DFT results

compound, symmetry, system, theory, bulk modulus K [GPa], observed
AgCrSe₂, No. 166, -, r2SCAN+rVV10, 81, "AgCrSe2 (R3m): bulk modulus 57.8 GPa (roughly, at room temperature, from ultrasonic speeds of sound)"
Hf2NiCu, P21/m, no spin, DFT (PBE), 137, -
YCrRuB₆, No. 44, without spin polarization, r2SCAN meta-GGA, 245, -
SrCuGe, No. 194, -, r2SCAN meta-GGA, 59, -
GdAl₂Si₂, No. 164, -, DFT (PBE), 75, -
YMgCu4, F-43m, -, r2SCAN meta-GGA, 103, -
YCoB₄, No. 63, -, r2SCAN meta-GGA, 220, -
L12 La₃In, -, -, r2SCAN meta-GGA, 36, -
LiGdSn, P-62m, -, r2SCAN meta-GGA, 51, -
MgIn₃, No. 59, -, DFT (PBE), 36, -
SrHgSn, No. 156, -, r2SCAN meta-GGA, 39, -
LaCo₂Ni₂B₄, No. 77, -, DFT (PBE), 190, -
Tl₃PS₃, No. 160, -, r2SCAN+rVV10, 28, -
Mo₂CrSi₆, No. 69, -, r2SCAN meta-GGA, 215, -
TlTaS₃, No. 62, -, r2SCAN+rVV10, 40, -
Li₂SiP₂, No. 122, -, r2SCAN meta-GGA, 48, -